First-principles data

| Crystal | Symmetry | Case | Method | Remark | ω_max(Γ) [cm^-1] | observed |
|---|---|---|---|---|---|---|
| Mg3Cu2Sn intermetallic | P4/mmm | - | PBEsol | without LO-TO splitting | 270 | - |
| rubidium scandium oxide RbScO2 | P6_3/mmc | at 3 GPa | r2SCAN+D3(BJ) | without LO-TO splitting | 621 | - |
| Ta2ZnGa3 intermetallic | R-3m | - | PET-MAD-S 1.6 (machine-learned potential) | without LO-TO splitting | 356 | - |
| scandium zinc silicide ScZn2Si | P4/mmm | - | PBEsol | without LO-TO splitting | 342 | - |
| CuAu2AgIn intermetallic | P3m1 | - | r2SCAN | without LO-TO splitting | 183 | - |
| MgHg3S2Te2 | R3m | (0001) in-plane biaxial strain of -2% | r2SCAN | without LO-TO splitting | 285 | - |
| Zr3SSeTe4 | P3m1 | -1% biaxial strain in the (0001) plane | r2SCAN+rVV10 | without LO-TO splitting | 288 | - |
| WSTe | R3m | at 2 GPa | rev-vdW-DF2 | without LO-TO splitting | 390 | - |
| ω-niobium | P6/mmm | +3% uniaxial deformation along [1-100], cell otherwise fixed | PBEsol | without LO-TO splitting | 187 | - |
| cubic CsYbCl3 | - | uniaxial strain ∥ [110]: +2.4% | PBEsol | without LO-TO splitting | 244 | - |
| cubic CaSiO3 perovskite | Pm-3m | - | MACE-MPA-0+D3(BJ) (machine-learned potential) | without LO-TO splitting | 737 | - |
| Mg2Cd3S3Te2 | R3m | +1.6% uniaxial deformation along [11-20], cell otherwise fixed | HSE06 | without LO-TO splitting | 363 | - |
| barium orthogermanate | I4/mmm | uniaxial strain ∥ [001]: -1% | rigid-ion Morse (force field) | without LO-TO splitting | 678 | - |
| Zr4PtCu intermetallic | Cmmm | - | HSE06 | without LO-TO splitting | 229 | - |
| Zr3Co intermetallic | Cmcm | applied [010]–[001] shear of +0.75% | PET-OMAD-S (machine-learned potential) | without LO-TO splitting | 212 | - |
| Zn3Se2Te | Pmm2 | - | Stillinger-Weber (force field) | without LO-TO splitting | 326 | - |
| vanadium nickel silicide V2NiSi2 | Immm | - | HSE06 | without LO-TO splitting | 557 | - |
| In6AlAs6Sb | R3m | at 4 GPa | GAM | without LO-TO splitting | 353 | - |
| alpha-beryllium oxide | - | uniaxial strain ∥ [1-100]: +1% | r2SCAN | without LO-TO splitting | 892 | unstrained BeO (bromellite, P63mc): highest zone-centre phonon 1097 cm⁻¹ (Raman) |
| In2Al5As4Sb3 | R3m | on the lattice of Ga2Al5As4Sb3 | PBEsol | without LO-TO splitting | 388 | - |
| cesium scandium oxide CsScO2 | P4/nmm | - | PET-OMAD-S (machine-learned potential) | without LO-TO splitting | 755 | - |
| stannite Cu2CdSiTe4 | I-42m | uniaxial strain ∥ [100]: -2% | r2SCAN | without LO-TO splitting | 353 | - |
| CuCNSe | P6_3mc | in the CuCNS lattice | PBEsol | without LO-TO splitting | 2256 | - |
| BAl3P3As | Pm | - | r2SCAN | without LO-TO splitting | 615 | - |
| hexagonal cadmium telluride | - | +1% uniaxial deformation along [0001], cell otherwise fixed | optB88-vdW | without LO-TO splitting | 136 | unstrained CdTe (F-43m): highest zone-centre phonon 141 cm⁻¹ (Raman scattering) |
| LaTiPt2Zn intermetallic | I-4m2 | +2.25% biaxial strain in (100), no Poisson relaxation | PBEsol | without LO-TO splitting | 210 | - |
| KNaSr2Br6 | R3 | - | r2SCAN | without LO-TO splitting | 148 | - |
| cristobalite-type PNO | I2_12_12_1 | uniaxial strain ∥ [100]: +0.8% | r2SCAN | without LO-TO splitting | 1286 | - |
| cadmium zinc selenide CdZn3Se4 | R3m | (11-20) in-plane biaxial strain of -2.4% | Stillinger-Weber (force field) | without LO-TO splitting | 339 | - |
| Hf2Co intermetallic | I4/mcm | - | BEEF-vdW | without LO-TO splitting | 218 | - |
| NaAlSi | P-6m2 | - | PET-MAD-S 1.6 (machine-learned potential) | without LO-TO splitting | 477 | - |
| Bf-titanium monoboride | - | - | r2SCAN | without LO-TO splitting | 752 | - |